Calculated properties

mBJ run on monoclinic InScAl2N4 [Pm, no. 6], same cell size and shape as InGaAl2N4 finished: theoretical smallest direct gap = 3.320 eV
PET-OMat-S (machine-learned potential) run on cubic boron phosphide finished: cell volume per atom = 11.7 Å³/atom [measured: volume = 11.77 Å³/atom (diffraction)]
GW (G₀W₀@PBE) run on aluminum nitride finished: theoretical band gap = 5.59 eV [measured: band gap = 6.2 eV (wurtzite, 300 K, direct)]
LDA run on 1T-hafnium disulfide finished: cell volume per atom = 20.4 Å³/atom
PBEsol run on Sn3Ge3N8 [Pm] finished: cell volume per atom = 14.1 Å³/atom
revTPSS run on Fe2Pt3Ni3 [P4mm], +2% uniaxial strain along [001] finished: theoretical band gap = 0.00 eV
PW91 run on cubic TaNbW2 [F-43m, no. 216], under 3 GPa pressure finished: density of states within about 0.2 eV of the Fermi energy = 0.680 states/eV per atom, Fermi-surface average of vF = 6.970 10⁵ m/s
PBE+D3(BJ) run on orthorhombic ScB5P6 [Amm2, no. 38] finished: cell volume per atom = 15.5 Å³/atom
PBEsol run on monoclinic Y2Sc2InN5 [C2/m, no. 12] finished: harmonic mean of the directional hole effective masses = 0.552 m_e
LDA run on CaZnSSe [P3m1] (remark: without LO-TO splitting) finished: highest Γ-point phonon frequency = 356 cm-1
PBE run on high quartz (silica), [1-100] axis strained by +1.5%, remaining dimensions unchanged (remark: doubtful) finished: harmonic mean of the directional hole effective masses = 3.069 m_e
PET-MAD-S 1.6 (machine-learned potential) run on monoclinic Ge5C7 [Cm, no. 8] finished: bulk elastic modulus = 148 GPa
PET-OMAD-S (machine-learned potential) run on tetragonal Ta3W2C5 [I4/mmm, no. 139], under 2 GPa pressure finished: cell volume per atom = 10.6 Å³/atom
r2SCAN run on hexagonal dinickel germanide [P63/mmc, no. 194], under 20 GPa pressure finished: cell parameter a = 3.884 Å, lattice parameter c = 4.864 Å, mass density = 9.928 g/cm3, average nearest-neighbour interatomic distance = 2.306 Å, distance from nickel to the closest atom in its first coordination shell = 2.243 Å, maximum first-shell Ni–neighbour separation r_max = 2.551 Å [measured: Ni2Ge (NiAs type, P63/mmc) at ambient pressure: a = 3.95, c = 5.04 Å]
LDA run on trigonal GaAl2P3 [P3m1, no. 156], (0001) biaxial strain, ε = -1.6% finished: static k value = 11.0
PBE run on LaPd2Si2 [I4/mmm], +1.5% biaxial strain in the (001) plane finished: density of states within about 0.2 eV of the Fermi energy = 0.488 states/eV per atom, energy difference ΔE with respect to the unstrained lattice = 3.766 meV/atom, mean in-plane normal stress in the tension-positive convention = 2.272 GPa
PBEsol run on LuTaO4 [P21] (remark: doubtful) finished: theoretical band gap = 3.22 eV
PBEsol run on tetragonal Rb2CsScF6 [I4/m, no. 87], +2.4% (110) biaxial strain, out-of-plane dimension fixed finished: theoretical smallest direct gap = 6.062 eV
HSE06@PBE run on CaCl2 [Fm-3m], +1.12% shear strain between [110] and [001] finished: theoretical smallest direct gap = 6.413 eV [measured: unstrained CaCl2 (Pnnm): band gap = 10.5 eV (single crystal, XPS and quantum yield)]
rev-vdW-DF2 run on trigonal ScBN2 [P-3m1, no. 164] finished: mass density = 3.515 g/cm3, average nearest-neighbour interatomic distance = 1.843 Å, cell parameter a = 2.934 Å, lattice parameter c = 10.62 Å, average distance from the Sc site to its 3 nearest neighbors = 1.929 Å
MACE-MPA-0+D3(BJ) (machine-learned potential) run on trigonal InGa2As3 [P3m1, no. 156] finished: cell volume per atom = 24.9 Å³/atom
HSE06 run on cubic ruthenium disulfide [Pa-3, no. 205], same cell size and shape as RuSe2 finished: theoretical smallest direct gap = 1.834 eV [measured: unstrained RuS2 (Pa-3): smallest direct gap = 1.85 eV]
LDA run on rhombohedral Nb5CN4 [R-3m, no. 166], under 6 GPa pressure finished: theoretical band gap = 0.00 eV
rev-vdW-DF2 run on tetragonal GeSn3O4 [P4mm, no. 99] finished: ΔHf = -1.38 eV/atom